Ta2V2GeSi in P4mm, tetragonal; RPA@r2SCAN; formation energy per atom -0.50 eV per atom
ZnSnSSe in R-3m, rhombohedral; PET-MAD-S 1.6 (machine-learned potential) (remark: without LO-TO splitting); ω_max(Γ) 259 cm-1
Ca2NCl in R-3m, rhombohedral; r²SCAN; density 2.842 g/cm^3; avg. NN distance rNN 2.563 Å; unit-cell edge length a 3.647 Å; unit-cell parameter c 19.72 Å; average distance from the Ca site to its 3 nearest neighbors 2.435 Å; vs expt.: a = 3.666, c = 19.711 Å
K3Ta2SbO9 in P-3m1, trigonal; BLYP (remark: doubtful: it includes the strain energy of another functional's geometry); formation energy per atom -2.36 eV per atom
SrAuSn2Si in I4mm, tetragonal; PBEsol; compression modulus 69 GPa
Ti3Ge in Pm-3n, cubic, keeping the Ti3Sn lattice; PBEsol; mean density of states in a window of roughly ±0.2 eV centred on EF 1.673 states/eV per atom; maximum local spin moment 0.000 μB
Li3MoO3F3 in R3, rhombohedral, -1% (0001) biaxial strain; r²SCAN; perpendicular strain ε⊥ along the (0001) normal 0.509 %
LaTiN2 in P4/mmm; vdW-DF-C09; formation energy per atom -1.79 eV per atom
Mo2Co5NiAl4 in I4/mmm, tetragonal; PBEsol; compression modulus 218 GPa
NbIr in Cmcm, orthorhombic; PBEsol; V/N 16.0 Å3/atom; vs expt.: NbIr (P4/mmm): volume = 15.67 Å³/atom (diffraction)
Sc3PtNi2 in P4/mmm, tetragonal; r²SCAN; room-temperature resistivity 10.6 μΩ-cm
Ca2TaNO3 in Cmcm; PBEsol (remark: without LO-TO splitting); ω_max(Γ) 1012 cm-1
Sc2MnNi2Sn in P-3m1, trigonal, keeping the Sc2MnRu2Sn lattice; r²SCAN; minimum optical phonon frequency ω_min at the Γ point (imaginary modes negative) 90.57 cm-1
La2Ag3AuSi4 in C222, orthorhombic; PBEsol (remark: without LO-TO splitting); ω_max(Γ) 428 cm-1
Ca2ZnO3 in P-3m1, trigonal; MACE-MPA-0 (machine-learned potential); minimum optical phonon frequency ω_min at the Γ point (imaginary modes negative) 87.21 cm-1
GaSnSb in P-3m1, trigonal; MACE-MPA-0 (machine-learned potential); V/N 32.2 Å3/atom
Cd2Al2O5 in Ima2, orthorhombic; MS1; formation energy per atom -2.16 eV per atom
Ca2CdO3 in Immm; HISS; calculated minimum direct energy gap 2.777 eV
MgHg3SeTe3 in R3m; r²SCAN; mh* (harmonic average over directions) 0.117 m_e
Ge2Sn3S4Se6 in P3m1, trigonal; HSE06+D3(BJ); calculated minimum direct energy gap 1.128 eV; mh* (harmonic average over directions) 0.505 m_e
OsFeP4 in P2/m, monoclinic; HSE06; unit-cell edge length a 4.986 Å; cell length b 2.822 Å; unit-cell parameter c 5.765 Å; density 7.574 g/cm^3; avg. NN distance rNN 2.250 Å; average bond length from Os to its 6 closest atoms 2.350 Å
KIrTe2 in P-3m1, trigonal; SG4; V/N 27.6 Å3/atom
W8Al3B in P422, tetragonal; r²SCAN; formation energy per atom 0.11 eV per atom
Nb2AlSiGe in Imm2, orthorhombic; r²SCAN; formation energy per atom -0.33 eV per atom